crystal  symmetry  expt.  method  ρ(300 K) [μΩ cm]
La2MgCu2  P4/mbm  -  DFT-r2SCAN  79.0
YNiC  P42/mmc  -  DFT-r2SCAN  8.9
hcp Zn  -  resistivity 5.9 μΩ cm (298 K)  DFT-r2SCAN  6.3
Sc2RhCuGa4  Amm2  -  DFT-r2SCAN  29.0
PrB2C2  P4/mbm  -  DFT-r2SCAN  16.0
PrAgSb2  P4/nmm  -  DFT-r2SCAN  24.0
SmRhZn  Pnma  -  DFT-r2SCAN  31.0
HfTe3  P21/m  -  PBEsol+SOC  38.0
YB4  P4/mbm  resistivity 28.5 μΩ cm  DFT-r2SCAN  19.0
LaIrAs  I41md  -  PBEsol+SOC  130.0
Cr2VTe4  C2/m  -  DFT-PBEsol  150.0
NbPt2  Immm  -  PBEsol+SOC  13.0
alpha-WB  I41/amd  WB (β, orthorhombic Bf CrB-type, Cmcm): resistivity 25 μΩ cm  DFT-r2SCAN  15.0
HfZr3C4  Pm-3m  -  DFT-r2SCAN  18.0
Zr3O  R-3c  -  DFT-r2SCAN  57.0
Ti6CN  P-31c  -  DFT-r2SCAN  240.0
PtTe  R-3m  -  PBEsol+SOC  15.0
Y2Sc2O  P4/mmm  -  DFT-r2SCAN  59.0
SrPtGe3  I4mm  -  PBEsol+SOC  22.0
ZnAl3  R-3m  -  DFT-r2SCAN  3.8
hcp Hf  P63/mmc  resistivity 35 μΩ cm (hcp, 298 K)  DFT-r2SCAN  28.0
Pt3Sn4  R-3m  -  DFT-r2SCAN  13.0
HfVSi  P4/nmm  -  PBEsol+SOC  18.0
TiW3  P4/mmm  -  PBEsol+SOC  9.6
β-MoB  -  resistivity 25 μΩ cm (β, rhombic)  DFT-r2SCAN  13.0
BaNi2Al9  P6/mmm  -  DFT-r2SCAN  25.0
Pt5AlP  P4/mmm  -  PBEsol+SOC  22.0
NiBi2  C2/m  -  DFT-r2SCAN  35.0
YbPdH3  Pm-3m  -  DFT-r2SCAN  8.5
SrNbO3  Pnma  SrNbO3 (Pnma): resistivity 38 μΩ cm (film, 295 K, van der Pauw)  DFT-r2SCAN  11.0
Rh2B  Pnma  -  DFT-r2SCAN  63.0
Lu3SnC  Pm-3m  -  DFT-r2SCAN  29.0